Benchmark for cubic perovskite CaSnO3

Lattice constant a: calculated: hybrid DFT (HSE06) 4.013 Å; DFT (PBE) 4.064 Å; DFT (LDA) 3.983 Å; DFT (r2SCAN) 4.016 Å; DFT (PBEsol) 4.023 Å | expt.: 3.8 Å (diffraction)
Volume: calculated: RPBE 13.97 Å³/atom; rSCAN 12.96 Å³/atom; PET-MAD-S 1.6 (machine-learned potential) 12.98 Å³/atom; DFT (LDA) 12.64 Å³/atom; WC 12.96 Å³/atom; DFT (r2SCAN) 12.99 Å³/atom; SevenNet-0 (machine-learned potential) 13.45 Å³/atom; vdW-DF2 14.36 Å³/atom; DFT (PBEsol) 13.02 Å³/atom; hybrid DFT (HSE06) 12.92 Å³/atom; DFT (PBE) 13.45 Å³/atom; PET-OMat-S+D3(BJ) (machine-learned potential) 13.21 Å³/atom; r2SCAN+D3(BJ)-ATM 12.88 Å³/atom; SevenNet-l3i5 (machine-learned potential) 13.44 Å³/atom | expt.: 10.97 Å³/atom (diffraction)